DFT results

## GaRuO4 (P21/c)
r2SCAN results
largest atomic magnetic moment: 1.40 μ_B
J_s: 0.00 T
energetic preference for ferromagnetism over the lowest-lying alternative ordering: -157 meV per magnetic atom

## Cu6 K4 O5 (P-62c, no. 190), temperature: 300
r²SCAN+U results
lattice thermal conductivity along the most conductive direction at 300 K (BTE, r2SCAN+U): 0.81 W/m·K
average κ_L at 300 K without isotope scattering (r2SCAN+U, phonon BTE): 0.58 W/m·K
4-phonon to total scattering rate ratio τ_4ph⁻¹/τ_tot⁻¹ for heat-carrying modes (phonon BTE, r2SCAN+U, 300 K): 25.0 %
mean free path at which the normalized cumulative κ_ph reaches 0.5 at 300 K in r²SCAN+U BTE calculations: 4.3 nm
κ_ph,a (300 K, r2SCAN+U BTE): 0.46 W/m·K
b-axis κ_L at 300 K from the phonon BTE with r2SCAN+U: 0.46 W/m·K

## Be1 Nb5 Si2 (I4/mcm, no. 140), spin-orbit: if heavy
anisotropic Eliashberg theory in r²SCAN results
T_c (anisotropic Eliashberg, r2SCAN, any SOC correction included): 8.4 K

## MgTi(PO4)2 (C2/m)
DD-r²SCANH results
calculated bandgap: 5.08 eV

## half-Heusler MgPtSb
r²SCAN, from the optical spectrum results
plasma frequency of the conduction electrons: 6.26 eV

## B2 K3 O12 Ta3 (P-62m, no. 189)
r2SCAN results
mean atomic volume: 13.1 A^3/atom
experimental value: volume = 13.02 Å³/atom (diffraction)

## As1 Br2 Y2 (R-3m, no. 166)
r²SCAN, with independent particles results
film k at 193 nm: 1.36
thin-film refractive index (n) at λ = 193 nm: 2.05

## Co1 F1 Li1 O4 P1 (P-1, no. 2)
Boltzmann equation in r²SCAN+U results
wave-like tunneling fraction of the lattice thermal conductivity at 300 K from the Boltzmann transport equation with r2SCAN+U: 11.56 %
mean relative phonon linewidth at 300 K (BTE, r2SCAN+U): 3.01 %